| Formula | Symmetry | Functional | Remark | Result | experiment |
|---|---|---|---|---|---|
| monoclinic KLuI<sub>4</sub> | P2/c | HSEsol | - | cell volume per atom 44.8 Å3/atom | - |
| NiCo<sub>2</sub>O<sub>2</sub>(BO<sub>3</sub>) ludwigite | - | r2SCAN+U | - | maximum local magnetic moment 2.54 Bohr magnetons; saturation magnetic polarisation J<sub>s</sub> 0.43 T; FM stabilisation energy against the most favourable competing order -13 meV per magnetic atom | - |
| rhombohedral AgVCl<sub>3</sub> | R-3 | r2SCAN+U | - | cell volume per atom 22.2 Å3/atom | - |
| orthorhombic TiCuSb | Cmcm | r2SCAN meta-GGA | - | cell volume per atom 16.9 Å3/atom | - |
| hexagonal ErCuGe | P6<sub>3</sub>mc | r2SCAN meta-GGA | 4f moments left out | net magnetic moment μ 0.00 μB per atom | - |
| tetragonal CuFeCl<sub>4</sub> | I-4 | r2SCAN meta-GGA | - | net magnetic moment μ 0.00 μB per atom | - |
| tetragonal Tl<sub>2</sub>PbCdTe<sub>4</sub> | I-42m | r2SCAN+rVV10 | - | formation enthalpy -0.32 eV/atom | - |
| monoclinic CsMn<sub>4</sub>AsTe<sub>3</sub> | C2/m | r2SCAN+rVV10 | - | computed direct band gap 1.34 eV | - |
| NaIn2AlF6 | Fm-3m | DFT (PBE) | - | computed E<sub>g</sub> 3.39 eV | - |
| orthorhombic PbBiO<sub>2</sub>Br | Cmcm | HSE06 hybrid DFT | - | computed E<sub>g</sub> 2.75 eV | PbBiO2Br (alloy, I4/mmm): band gap 2.64 eV (optical absorption) |
| hexagonal LaNiZn | P-62m | DFT (PBE) | - | density ρ 7.23 g/cm^3; ΔE vs. competing phases -6 meV/atom; atomization energy per atom 3.75 eV/atom; D(E<sub>F</sub>) 0.76 per eV per atom | - |
| Li4NiCr3O8 | C2/m | r2SCAN meta-GGA | - | formation enthalpy -2.21 eV/atom | - |